Computed values

Compound & Symmetry & Case & Theory & Result & experimental value \\
\hline
Mg$_{2}$GeSe$_{4}$ & Fd$\bar{3}$m & under biaxial strain of +1.5% in the (001) plane & HSE06 & calculated smallest direct gap 0.205 eV; energy relative to the unstrained cell 1.872 meV/atom; mean in-plane stress, positive in tension 0.905 GPa & unstrained Mg2GeSe4 (orthorhombic, Pnma): band gap = 2.02 eV (single crystal) \\
Cu$_{3}$NbTe$_{4}$ & I$\bar{4}$2m & - & HSE06 & calculated smallest direct gap 0.852 eV & - \\
Ge$_{2}$Bi$_{2}$S$_{5}$ & Cm & - & BLYP & calculated smallest direct gap 0.791 eV & - \\
MgSnP$_{2}$O$_{8}$ & C2/m & under biaxial strain of +1% in the (010) plane & r2SCAN & calculated smallest direct gap 3.794 eV & - \\
Se$_{2}$I & C2/m & - & rev-vdW-DF2 & calculated smallest direct gap 0.708 eV & - \\
GaSbO4 & C2/m & +0.75% shear strain between [010] and [001] & r2SCAN & calculated smallest direct gap 2.242 eV & - \\
HfSn$_{3}$O$_{8}$ & C222 & - & PBEsol & calculated smallest direct gap 2.485 eV & - \\
ScIn$_{3}$S$_{6}$ & R$\bar{3}$ & under biaxial strain of -1% in the (10$\bar{1}$0) plane & r2SCAN & calculated smallest direct gap 1.805 eV & - \\
Mg$_{3}$Zn$_{3}$Se$_{4}$Te$_{2}$ & P3m1 & keeping the Mg$_{3}$Cd$_{3}$Se$_{4}$Te$_{2}$ lattice & r2SCANh & calculated smallest direct gap 1.587 eV & - \\
Ta$_{2}$NbSbO$_{10}$ & Pm & under biaxial strain of +3% in the (010) plane & PBE0@PBE & calculated smallest direct gap 4.498 eV & - \\
C$_{6}$Al$_{2}$Cl$_{10}$N$_{2}$Se$_{4}$ & P$\bar{1}$ & - & LDA & calculated smallest direct gap 0.628 eV & - \\
Li$_{2}$KAsI$_{6}$ & R$\bar{3}$ & - & HSE06 & calculated smallest direct gap 3.427 eV; hole mass (harmonic mean over directions) 1.816 m_e & - \\
C$_{4}$H$_{20}$Cl$_{6}$Ir$_{2}$O$_{6}$ & P$\bar{1}$ & - & HSE06+D3 & calculated smallest direct gap 3.781 eV & - \\
Nb3SbO8F4 & Pmm2 & - & GW (G₀W₀@r2SCAN) & calculated smallest direct gap 3.774 eV & - \\
carbon dioxide & P4$_{2}$/mnm & at 4 GPa & LDA & calculated smallest direct gap 7.131 eV & - \\
orthorhombic perovskite calcium zirconium oxide & - & (010)-plane biaxial strain: +2.4%, cell clamped out of plane & r2SCAN & calculated smallest direct gap 4.385 eV & - \\
KScS2 & P63/mmc & - & DD-PBE0 & calculated smallest direct gap 4.024 eV & - \\
SnPb3O6 & R3 & - & HSE06 & calculated smallest direct gap 3.203 eV; hole mass (harmonic mean over directions) 1.121 m_e & - \\
C20H16Br2 & P-1 & at 4.5 GPa & r2SCAN+D3(BJ) & calculated smallest direct gap 3.214 eV & - \\
alpha-nitrogen (N) & - & initial space group Pa-3 & evGW@r2SCAN & calculated smallest direct gap 15.26 eV & N2 (Pa-3): optical gap = 8.5 eV (film, 6 K, VUV absorption) \\
C$_{16}$H$_{8}$F$_{4}$I$_{2}$N$_{2}$O$_{2}$ & P$\bar{1}$ & - & optB86b-vdW & calculated smallest direct gap 1.927 eV & - \\
Y3Al3In2N8 & P2/m & on the lattice of Y3Sc3In2N8 & HSE06 & calculated smallest direct gap 2.633 eV & - \\
lead(II) selenide & I$\bar{4}$3m & - & TASK & calculated smallest direct gap 3.428 eV & PbSe (rocksalt, Fm-3m): smallest direct gap = 0.29 eV (300 K) \\
C9H7P3 & P-1 & - & BEEF-vdW & calculated smallest direct gap 1.164 eV & - \\
cadmium selenide & I$\bar{4}$3m & keeping the HgSe lattice & evGW0@r2SCAN & calculated smallest direct gap 2.108 eV; median energy of the optical transitions 5.874 eV & unstrained CdSe (P63mc): band gap = 1.7 eV (bulk) \\
Ba$_{3}$In$_{2}$O$_{5}$Se & P4/mmm & - & SCAN0 & calculated smallest direct gap 2.524 eV & - \\
Ac2S2Te & P-3m1 & - & HSE06 & calculated smallest direct gap 3.365 eV & - \\
strontium astatide & P$\bar{3}$m1 & - & mBJ+SOC & calculated smallest direct gap 3.345 eV & - \\
CuAgSbO$_{3}$ & Pc & at 5 GPa & HSE06 & calculated smallest direct gap 2.648 eV & - \\
Ag$_{3}$BiO$_{4}$ & I$\bar{4}$2m & - & M06-2X & calculated smallest direct gap 2.805 eV & - \\
Na$_{2}$PdBr$_{6}$ & R$\bar{3}$ & - & HSE12 & calculated smallest direct gap 2.197 eV & - \\
Ca$_{3}$SrNb$_{2}$O$_{9}$ & P$\bar{3}$m1 & - & AM05 & calculated smallest direct gap 3.021 eV & - \\